When Mn3Co2 (space group C2/m) is calculated with DFT (PBEsol), the lattice parameter along the a axis is 7.608 Å, the cell parameter along the b axis is 3.454 Å, the c lattice constant is 5.394 Å, the mass density is 9.299 g cm⁻³, the average nearest-neighbour interatomic distance is 2.406 Å and the lattice angle β of the conventional cell is 134.6 degrees.

We ran DFT (PBEsol) on Sc3AsTe3 (space group P21/m) and found that its electronic density of states near the Fermi level (within about 0.4 eV) is 0.255 states/eV per atom.

We ran HSE06 hybrid DFT on Ti4P3 (space group I-43d) and found that its electronic density of states near the Fermi level (within about 0.4 eV) is 0.525 states/eV per atom.

When a (10-10) slab of Zr3Mn3Ge2Si (space group P-62m) (5.7 Å film) is calculated with DFT (PBEsol), the computed electronic band gap is 0.00 eV.

We ran DFT (PBEsol) on a (100) slab of HfCrN (space group P4/nmm) (4.6 Å film) (remark: doubtful) and found that its E_surf is 3.20 J m⁻².

We ran HSE06 hybrid DFT on the point defect Hg_Li in LiVN2 (space group I-42d) (1 in 8) and found that its energy of substitution is 3.69 eV.

We ran r2SCAN meta-GGA on a (110) slab of Hf5In3 (space group P4/mmm) (4.3 Å film) and found that its work function Φ is 4.09 eV.

When NaAuGe (space group Imm2) is calculated with DFT (PBEsol), the electronic density of states near the Fermi level (within about 0.4 eV) is 0.285 states/eV per atom.

We ran HSE06 hybrid DFT on the (001) surface of Ta3WRu2 (space group Imma) (20.1 Å film) and found that its electronic density of states near the Fermi level (within about 0.2 eV) is 0.394 states/eV per atom.

We ran DFT (PBEsol) on Si substituting for Al (site 3 of 4) in Ca3YAl8 (space group P3m1) (1 in 24) and found that its energy of substitution is -0.14 eV.

When the neutral point defect C_i in ScCu2Zn10 (space group P-1) (26-atom cell) is calculated with DFT-LDA, the electronic density of states near the Fermi level (within about 0.4 eV) is 0.303 states/eV per atom.

We ran r2SCAN meta-GGA on ordered AlP0.4Sb0.6 (space group Imm2) and found that its hole effective mass (harmonic mean over directions) is 0.296 m0.

We ran r²SCAN+rVV10 on the neutral point defect Vac_Se in KFeSSe (space group P2) (32-atom cell) and found that its total spin moment m_s of the cell is 0.000 μB and its largest local spin magnetic moment μ_spin is 3.384 μB.

We ran GAM on Sb substituting for Ge (site 2 of 2) in Pd2Ge (space group P31m) (1 in 9) (remark: doubtful: it includes the strain energy of another functional's geometry) and found that its energy of substitution is 0.34 eV.

We ran r2SCAN meta-GGA on the neutral point defect F_i in Cd4Zn4SSe7 (space group P3m1) (48-atom cell) (remark: doubtful) and found that its total spin moment m_s of the cell is 0.219 μB and its largest local spin magnetic moment μ_spin is 0.044 μB.

When the neutral point defect Vac_Zn (site 1 of 2) in TaPd5Zn4 (space group P4/mmm) (40-atom cell, from the pure elements) is calculated with r²SCAN+D3(BJ), the formation energy E_f is 1.69 eV.

We ran r2SCAN meta-GGA on the neutral point defect Ir_Ru in Mo5RuIrAl (space group Pmm2) (32-atom cell) and found that its mean outward relaxation of the nearest neighbours around the defect is 0.006 Å and its maximum displacement of a host atom from its unrelaxed position is 0.039 Å.

When Ag substituting for Ru in Mo2Ru3Ni3 (space group P-6m2) (1 in 9) is calculated with DFT (PBEsol), the energy of substitution is 1.38 eV.

We ran AM05 on Ru2Co5 (space group R-3m) and found that its electronic density of states near the Fermi level (within about 0.2 eV) is 1.312 states/eV per atom, its spin polarisation in the vicinity of the Fermi level is -39.73 % and its largest local spin magnetic moment μ_spin is 1.663 μB.

When a (010) slab of CsTlTeSe2 (space group C2/m) (8.1 Å film) is calculated with DFT (PBEsol), the CBM depth below vacuum is 3.66 eV.

We ran HSE06 hybrid DFT on Ag4CuIn3 (space group P3m1) and found that its computed electronic band gap is 0.00 eV.

We ran r2SCAN meta-GGA on a (100) slab of ZrPd2Au (space group I4/mmm) (6.0 Å film) and found that its E_surf is 1.96 J m⁻².

We ran DFT (PBEsol) on the neutral point defect Vac_Cd in Cd4FeOSe4 (space group I-4) (30-atom cell, from the pure elements) and found that its formation energy E_f is 1.45 eV.

We ran r2SCAN meta-GGA on Mn3Ge (space group Fm-3m) (remark: doubtful: the cells may be in different spin or electronic states, so their differences needn't come from the stated change) and found that its electronic density of states near the Fermi level (within about 0.4 eV) is 0.582 states/eV per atom, its spin polarisation in the vicinity of the Fermi level is 33.44 % and its largest local spin magnetic moment μ_spin is 3.316 μB. As measured, Mn3Ge (P63/mmc) has an ordered moment of 2.2 μB (for Mn, give or take 0.1, at 10 K, by polarised neutron diffraction, on a single crystal).